Computed values

With r²SCAN, we obtain for BaSc2F8 in C2 a position of the strongest Raman peak of 568 cm⁻¹, an area % of the strongest Raman peak of 15, a scattering efficiency of the strongest Raman line of 12 ×10⁻⁹ per cm per sr, a Raman efficiency summed over all modes of 80 ×10⁻⁹ per cm per sr and an average electronic dielectric constant of 2.33.
Calculations on Al5As3Se3 in Pmm2 with r²SCAN yield a largest longitudinal component of the piezoelectric stress tensor in any direction of 0.15 C/m2, a maximum longitudinal piezoelectric coefficient d$_{33}$* of 2.1 pC/N, a maximum shear piezoelectric charge constant of 5.2 pC/N, a magnitude of d$_h$ of 0.6 pC/N, a maximum longitudinal g coefficient of 26.9 mV m/N and a maximum piezoelectric coupling k² for the thickness mode of 0.3 %.
With r²SCAN, we obtain for magnesium zinc selenide (MgZn$_2$Se$_3$) in Cc an electronic dielectric constant of 5.56, an ε$_0$ − ε$_∞$ of 2.91, a n of 2.36, a birefringence of 0.011, a normal-incidence reflectance below the band gap of 0.164 and a clamped-ion polarisability of 20.6 Å³ per formula unit.
With r²SCAN, we obtain for lanthanum yttrium oxide (La$_3$YO$_6$) in R$\bar{3}$ a highest lattice vibrational frequency of 586 cm⁻¹, a frequency of the uppermost LO branch as q → 0 of 566 cm⁻¹, a phonon band centre of 269 cm⁻¹, a Debye temperature θ$_D$ from the average phonon frequency of 515 K, a largest phonon band gap of 39 cm⁻¹ and an E$_{ZPE}$ of 49.9 meV per atom.
Calculations on holes in Hf3ZrO8 in P-1 with r2SCAN + SOC yield a 900 K Seebeck coefficient when doped to 1e+18 carriers per cubic centimeter of 790 μV K⁻¹, a 900 K Seebeck coefficient when doped to 1e+19 carriers per cubic centimeter of 592 μV K⁻¹, a 900 K Seebeck coefficient when doped to 1e+20 carriers per cubic centimeter of 393 μV K⁻¹ and a 900 K Seebeck coefficient when doped to 1e+21 carriers per cubic centimeter of 196 μV K⁻¹.
Calculations on magnesium indium nitride (Mg$_4$In$_2$N) in I4$_1$/amd with r²SCAN yield a percentage change in lattice constant a for a volume change of 1% of 0.32 and a percent change in lattice parameter c per 1% change in volume of 0.36.
Calculations on hcp osmium with r²SCAN yield a ρ$_a$(300 K) of 8.5 μΩ-cm and a c-axis resistivity at 300 K of 5.7 μΩ-cm. Measurements on it find a resistivity of 8.1 μΩ cm (polycrystal, 273 K, handbook value) and a resistivity of 9.5 μΩ cm (hcp, 273 K).
Calculations on mobile electrons in chalcopyrite ZnGeSb$_2$ with HSE06 + SOC yield a maximum power factor divided by relaxation time at 300 K of 14 ×10¹⁰ W/(m K² s), a maximum power factor divided by relaxation time at 600 K of 47 ×10¹⁰ W/(m K² s) and a maximum power factor divided by relaxation time at 900 K of 82 ×10¹⁰ W/(m K² s).
Calculations on CaGaGe in P63/mmc with r2SCAN + SOC (remark: The undoped crystal's own electrons and holes change the coefficient by 10 μV/K or more up to 10²¹ per cm³ at 300 K, up to 10²¹ at 600 K and up to 10²¹ at 900 K, and the second set's often at heavier doping and lower temperature too. Those values, of which some even have their sign reversed, hang on the overlap, and on giving electrons and holes the same relaxation time. r2SCAN can close a real gap. HSE06 gives these bands no gap) yield an intrinsic electron or hole concentration at 300 K of 9.7e+20 cm^-3, an intrinsic electron or hole concentration at 600 K of 1e+21 cm^-3 and an intrinsic electron or hole concentration at 900 K of 1.1e+21 cm^-3.
With r²SCAN, we obtain for the Ho-Ru-Ga compound HoRuGa$_3$ in Pm$\bar{3}$m a bulk resistivity at room temperature of 36.0 μΩ-cm.
With r²SCAN, we obtain for strontium gallium tantalum oxide (Sr$_4$GaTaO$_8$) in Cmmm a one-dimensional rms displacement of Sr atoms at 0 K of 0.040 Å, a one-dimensional rms displacement of Ga atoms at 0 K of 0.035 Å, a one-dimensional rms displacement of Ta atoms at 0 K of 0.026 Å and a one-dimensional rms displacement of O atoms at 0 K of 0.060 Å.
Calculations on X2-LSO with r²SCAN yield a one-dimensional rms displacement of Lu atoms at 298 K of 0.067 Å, a one-dimensional rms displacement of Si atoms at 298 K of 0.062 Å and a one-dimensional rms displacement of O atoms at 298 K of 0.085 Å.